formula	symmetry	system	method	remark	result	experiment
ZrO2: monoclinic ZrO2 with 3 O removed, in charge state +1, structure 4c6fad	-	-	our DFT code (PBEsol)	-	energy from the start 0.18 eV	-
Cr3Si-type Ti3Hg	-	-	r2SCAN+rVV10	-	formation energy -0.16 eV/atom	-
WPd2Pt2	R-3m	-	r2SCAN	the magnetic order is undecided	net magnetic moment 0.10 μB/atom	-
Ba2La2Bi3	I213	-	PBE	-	largest atomic moment 0.18 μB; magnetisation 0.04 T; size of the spin polarisation at Fermi level 57 %; lead of parallel spins over the best other order 9.5 meV per magnetic atom	-
BaSrPdAg	F-43m	-	r2SCAN+rVV10	-	formation energy -0.35 eV/atom	-
LaNiGa3	I4mm, No. 107	-	r2SCAN	-	net magnetic moment 0.00 μB/atom	-
Mg2ZnF6	P4_2/mnm, No. 136	-	HSE06	-	calculated least direct gap 8.27 eV	-
Tl2ZnSe2	P-4m2, No. 115	-	HSE06+D3	-	calculated band gap 0.27 eV	-
LiScF4	I41/a	-	G0W0 from r2SCAN	-	least direct gap by G0W0 from r2SCAN 11.28 eV; excess of the least direct gap over the band gap by G0W0 from r2SCAN 0.04 eV	-
NaYTiO4	Pnma, No. 62	-	DD-r2SCANH with spin-orbit coupling	-	excess of the least direct gap over the band gap by DD-r2SCANH 0.11 eV	-
ZnO, doped with 10^16.3 cm⁻³ Li, grown at 600 °C with anion share 1 and 10^0 bar of hydrogen	-	-	VASP (PBEsol with hybrid band edges)	hydrogen from H2 or its compound with the anion, whichever gives it the lower chemical potential	Fermi level at 300 K 0.565 eV; acceptor level 0.400 eV; log10 of the solubility per cm³ 19.24; supersaturation -0.396 eV	-
PbHfF8	I-4m2	-	HSE06	-	calculated band gap 4.45 eV	-
Eu2TeF2	I4/mmm, No. 139	-	r2SCAN	-	volume 22.1 Å³/atom	-
BaNbS3	P63/mmc	-	r2SCAN	-	density 4.57 g/cm³; energy above competing phases 18 meV/atom; cohesive energy 5.21 eV/atom; states at Fermi level 0.27 per eV per atom	-
K3AlH6	P2_1/c, No. 14	-	HSE06	-	calculated band gap 4.04 eV	-
YAgSe2	Pnma, No. 62	Se-site As (AsSe)	the study of a defect (r2SCAN+rVV10, against HSE06's band edges)	-	defect's formation energy in mid-gap, under the growth that favours it 0.93 eV; peak energy of the acceptor's emission 1.72 eV; defect's classical barrier to capture 2.40 eV	-
VV⁰ in 3C-SiC (2.7% ¹³C, 0.8% ²⁹Si) at strain ε = (+1.5%, +1.5%, 0%)	-	-	r2SCAN with broken-symmetry determinants	-	zero-spin state above the triplet 0.17 eV	-
PrPt	Cmcm	-	r2SCAN	-	volume 24.7 Å³/atom	-
half-Heusler TiPtSb(111) surface	-	-	r2SCAN+rVV10	-	surface energy 1.00 J/m2	-
ScZnPS	P3m1	-	r2SCAN	-	density 3.72 g/cm³; energy above competing phases 25 meV/atom; cohesive energy 4.27 eV/atom	-
HfO2: monoclinic HfO2 with 1 Cu, 1 F and 1 H added, and 1 O removed, in charge state +1, structure 11ff0f	-	-	our DFT code (PBEsol)	-	energy from the start -1.39 eV	-
Tl2Zn3S4(001) surface	P-4m2, No. 115	against: water	HSE06, with the vacuum from r2SCAN+rVV10	-	ionisation energy by HSE06 4.25 eV; electron affinity by HSE06 2.70 eV	-
ZrAsS	Immm, No. 71	-	r2SCAN	-	density 5.67 g/cm³; energy above competing phases -39 meV/atom; cohesive energy 5.25 eV/atom; states at Fermi level 0.20 per eV per atom	-
Ag–Ge(110) contact with 3 ML of ZnSe inserted at the interface	-	-	our DFT code (LDA)	-	electron barrier 0.831 eV; work of separation 1.22 J/m²	-
CF2BrI	-	-	VASP (vdW-DF2)	-	lattice energy 57.3 kJ/mol; molar volume 75.7 cm³/mol	-
MgZn2N2	Pmna, No. 53	-	r2SCAN	-	net magnetic moment 0.00 μB/atom	-
IF5	I4, No. 79	-	vdW-DF-cx	-	volume 17.0 Å³/atom	IF5 (C2/c): volume 15.91 Å³/atom (diffraction)
Ti2Cd2N	P-3m1, No. 164	-	r2SCAN	-	net magnetic moment 0.00 μB/atom	-
solid solution of 35% Si in Ge grown at 900 °C and containing 10^19.5 Ga dopant atoms per cm³	-	-	VASP (PBEsol)	-	log10 of the holes per cm³ 19.51; supersaturation -0.614 eV	-
Ca2MgS3	P2/m, No. 10	-	HSE06	-	calculated band gap 3.77 eV	-
Ba2AlGe	Pmmn, No. 59	-	r2SCAN+rVV10	-	largest atomic moment 0.10 μB; magnetisation 0.07 T; size of the spin polarisation at Fermi level 8 %; lead of parallel spins over the best other order 13.3 meV per magnetic atom	-
CsCu3O2(0001) surface	P-3m1, No. 164	terminated at a different atomic plane	r2SCAN+rVV10	may be polar	surface energy 0.75 J/m2	-